Simulation summary

| formula | space group | case | theory | result | measured |
|---|---|---|---|---|---|
| triclinic MoWOBr<sub>7</sub> | P1, No. 1 | - | r²SCAN+rVV10 | volume 30.3 Å³/atom | - |
| TiBeAs | I4/mmm | - | r²SCAN | density 5.40 g/cm³; energy above competing phases 210 meV/atom; cohesive energy 4.29 eV/atom; states at Fermi level 0.46 per eV per atom | - |
| rhombohedral manganese platinum fluoride (MnPtF<sub>6</sub>) | R-3, No. 148 | - | PBE | volume 14.7 Å³/atom | volume = 13.30 Å³/atom (diffraction) |
| rhombohedral lithium nickel iron oxide (LiNiFeO<sub>3</sub>) | R3m, No. 160 | - | r²SCAN | largest atomic moment 3.74 μB; magnetisation 0.00 T; lead of parallel spins over the best other order -97.2 meV per magnetic atom | - |
| cubic chromium titanium oxide (Cr<sub>2</sub>TiO<sub>4</sub>) | Fd-3m, No. 227 | transition: Curie | r²SCAN+U fit to orders, Monte Carlo | Curie temperature by the fit to orders 175 K | - |
| LaMoO3 | R-3c | transition: Néel | r²SCAN+U fit to orders, Monte Carlo | Néel temperature by the fit to orders 299 K | - |
| La2O2I | P4/nmm | compare: mixture | PBEsol | volume in PBEsol 25.89 Å³ per atom; formation energy in PBEsol -2.834 eV per atom | - |
| Cs3Cu3Sb2 | R-3m | - | r²SCAN+rVV10 | density 5.12 g/cm³; energy above competing phases 112 meV/atom; cohesive energy 2.82 eV/atom | - |
| Na4Cu4Se3S | P63/mmc | - | DD-r²SCANH with spin-orbit coupling | computed band gap 1.44 eV | - |
| rhombohedral sodium titanium oxide (Na<sub>4</sub>Ti<sub>3</sub>O<sub>6</sub>) | R-3m, No. 166 | u: 5.1, double counting: fixed, kelvin: 600 | PBEsol+DMFT at 600 K with U = 5.1 eV and a fixed double counting, paramagnetic | paramagnet's gap by DMFT 0.0 eV; mass enhancement by DMFT 1.8; electronic heat capacity coefficient γ by DMFT, per formula unit 33.4 mJ/(mol K²); paramagnet's largest lasting local moment along one axis by DMFT 0.4 μB; largest instantaneous local moment along one axis by DMFT 1.40 μB | - |
| Sr2FePtO6 | P4mm | - | r²SCAN+U | largest atomic moment 3.75 μB; magnetisation 0.00 T; size of the spin polarisation at Fermi level 0.0 %; lead of parallel spins over the best other order -8.2 meV per magnetic atom | - |
| VO2 | Pbcn | - | r²SCAN | volume 9.7 Å³/atom | VO2 (P21/c): volume = 9.84 Å³/atom (diffraction) |